PET-OMat-S (machine-learned potential) run on YGe2 in I41/amd, +1% biaxial strain in the (001) plane finished: volume = 22.3 Å³ per atom
PBEsol+D4 run on Cs2AuH5 in I4mm, -3% biaxial strain in the (001) plane finished: volume = 20.8 Å³ per atom
SevenNet-0 (machine-learned potential) run on CrRh2Te4 in C2/m, -3% biaxial strain in the (100) plane finished: volume = 22.9 Å³ per atom
DFT (LDA) run on ordered Sc₀.₅Ga₀.₅N in P3m1, pressurized to 3 GPa finished: hole mass (harmonic mean over directions) = 2.296 m_e
PET-OMAD-S+D3(BJ) (machine-learned potential) run on AsOF in P2₁ finished: volume = 15.4 Å³ per atom
DFT-PBEsol run on Fe₂PtPdNi₄ in P4/mmm finished: density of states within about 0.2 eV of the Fermi level = 0.807 states/eV per atom, spin polarisation near the Fermi level = -60.33 %, largest spin moment on one atom = 3.014 μB, magnetocrystalline anisotropy (positive for an easy axis) = 0.032 meV/atom, magnetocrystalline anisotropy per volume (positive for an easy axis) = 0.426 MJ/m³, orbital moment of the most magnetic element = 0.066 μB
DFT-PBEsol run on TeSe₃O in P1, pressurized to 1 GPa finished: computed band gap = 0.91 eV
DFT-PBEsol run on TaNbMo2 in Pmmm, -1% biaxial strain in the (010) plane finished: density of states within about 0.2 eV of the Fermi level = 0.639 states/eV per atom, mean Fermi velocity = 7.096 10⁵ m/s, energy relative to the unstrained cell = 3.251 meV/atom, mean in-plane stress, positive in tension = -3.442 GPa
DFT-r2SCAN run on Ag5Pd3Al in Imm2, +2.4% biaxial strain in the (010) plane finished: lattice constant a = 3.973 Å, lattice constant b = 8.523 Å, lattice constant c = 8.750 Å, density = 9.927 g/cm³, mean distance to the nearest neighbour = 2.751 Å, shortest distance from Al to its first shell of neighbours = 2.674 Å
HSE06+D3 run on C₂₆H₈Br₂F₁₄N₂O₄ in P1̄, pressurized to 0.5 GPa finished: volume = 11.2 Å³ per atom; vs measured: C26H8Br2F14N2O4 (P-1) at ambient pressure: volume 11.57 Å³/atom (100 K, diffraction)
DFT-PBEsol run on CaV2O6 in C2/m, -0.5% uniaxial strain along [010] finished: computed smallest direct gap = 2.823 eV
DFT-HSE06 run on CaMgTi₄O₁₀ in Amm2, uniaxially strained by -1% along [001] finished: computed band gap = 4.66 eV